DFT results

When InAs0.50Sb0.50 (alloy, zinc blende, F-43m) is measured, the band gap is 0.11 eV (film, 5 K, magneto-infrared transmission). Within RPBE, In2SbAs (P-4m2) (+3% uniaxial strain along [001]) is found to have a calculated energy band gap of 0.00 eV. Ge5Si9 (C2) (+1.6% (001) biaxial strain) was studied in HSE06@PBE, where its calculated energy band gap equals 0.92 eV. Co3PdFe3 (R3) was studied in DFT-PBE, where its calculated energy band gap equals 0.00 eV. When WSSe (P3m1) is measured, the optical gap is 1.9 eV (film, 1 layer, 0 K, photoluminescence). WSSe (P-3m1) was studied in HSE06@PBE, where its calculated energy band gap equals 1.16 eV. Within HSE06@PBE, MgCd2Zn3O6 (C222) (-0.5% biaxial strain in the (010) plane) is found to have a calculated energy band gap of 2.02 eV. In experiments on PbO (P4/nmm), the band gap is 1.8 eV (tetragonal alpha-PbO (litharge), single crystal, reflectivity). Within DFT-r2SCAN, PbO (P4/nmm) is found to have a calculated energy band gap of 1.59 eV. Within PBE+D3(BJ), Cd3ZnSe4 (P3m1) (-1.5% (0001) biaxial strain) is found to have a calculated energy band gap of 0.63 eV. Tl4Ga4S3Se5 (P3m1) ((0001)-plane biaxial strain: +2%, cell clamped out of plane) was studied in DFT-PBE, where its calculated energy band gap equals 0.00 eV. orthorhombic SrZrO3 (Pnma) (-0.75% [010] uniaxial strain) was studied in MS2, where its calculated energy band gap equals 4.17 eV. Experimentally, GaAlO3 (alloy, R-3c) has a band gap of 6.45 eV (film, XPS energy-loss onset). Within HSE06@PBE, GaAlO3 (R32) (-2.4% biaxial strain in the (10-10) plane) is found to have a calculated energy band gap of 5.72 eV. Within HSE06@PBE, Ba2HgZnO4 (P2) (+4.5% (100) biaxial strain) is found to have a calculated energy band gap of 2.72 eV. Experimentally, Ga3AlN4 (alloy, P63mc) has a band gap of 3.95 eV (film, 106 nm, 300 K, spectroscopic ellipsometry). Within vdW-DF, Ga3AlN4 (Cm) ([001] axis strained by +3%, remaining dimensions unchanged) is found to have a calculated energy band gap of 2.40 eV. Within GLLB-SC, ZnSnO2 (P4mm) (at 6 GPa) is found to have a calculated energy band gap of 1.57 eV. Nb2Se3Te (P3m1) was studied in PBE+D3(BJ), where its calculated energy band gap equals 0.00 eV. Within DFT-PBE, NbSbO5 (Cc) is found to have a calculated energy band gap of 2.10 eV. Within DFT-PBEsol, L21 MnFe2Si (-1.2% [111] uniaxial strain) is found to have a calculated energy band gap of 0.00 eV. Within GW (G0W0 from PBEsol), ScTaPd2Pb2 (R3m) is found to have a calculated energy band gap of 0.55 eV. K2TaSbO6 (P4/mmm) (+3% [110] uniaxial strain) was studied in HSE06@PBE, where its calculated energy band gap equals 2.18 eV. α-BeCl2 (Ibam) was studied in r2SCAN+D4, where its calculated energy band gap equals 7.13 eV. Within DFT (LDA), Mg2As2O7 (C2/m) (in the Cd2As2O7 lattice) is found to have a calculated energy band gap of 2.20 eV. Experimentally, PbSnS2 (Pnma) has an optical gap of 1.05 eV. PbSnS2 (R3m) was studied in DFT-r2SCAN, where its calculated energy band gap equals 1.00 eV. Within GFN1-xTB (tight binding), NbWS4 (Cm) (+2.4% uniaxial strain along [001], other dimensions held) is found to have a calculated energy band gap of 0.00 eV. Experimentally, SiO2 (amorphous) has a band gap of 8.9 eV (approximate). Within DFT (LDA), SiO2 (P6_222) is found to have a calculated energy band gap of 5.38 eV. As measured, BN (hexagonal, P63/mmc) has a band gap of 5.9 eV (direct). BN (Fmm2) was studied in GW (G0W0 from PBE), where its calculated energy band gap equals 4.92 eV. Experimentally, LiGaO2 (Pna21) has a band gap of 5.6 eV (orthorhombic). Within r2SCAN0, LiGaO2 (Pna21) is found to have a calculated energy band gap of 6.14 eV. In experiments on unstrained Y2O3 (Ia-3), the band gap is 5.6 eV (approximate value). Within HSE06@PBE, Y2O3 (R-3c) (-0.75% (0001) biaxial strain) is found to have a calculated energy band gap of 6.20 eV. Experiment gives InAs (wurtzite, P63mc) a band gap of 0.44 eV (nanostructure, 300 K, polarized photocurrent spectroscopy). WZ InAs was studied in r2SCAN+D3(BJ), where its calculated energy band gap equals 0.22 eV. HfTaCSi (R3m) (in the HfMoCSi lattice) was studied in DFT-PBE, where its calculated energy band gap equals 0.00 eV. Measurements on unstrained MoN (hexagonal, ordered, P63mc) find a band gap of 0 eV (a metal, no gap). delta3-MoN (shear strain of +6.75% between the [0001] and [1-100] directions) was studied in rVV10, where its calculated energy band gap equals 0.00 eV. Within DFT-HSE06, rocksalt LaN (Fm-3m) is found to have a calculated energy band gap of 0.81 eV. Ti4TaGa4Al (C2/m) (-2% uniaxial strain along [001]) was studied in DFT-PBE, where its calculated energy band gap equals 0.00 eV. ScInSi2O7 (C2) was studied in PBE0, where its calculated energy band gap equals 6.27 eV.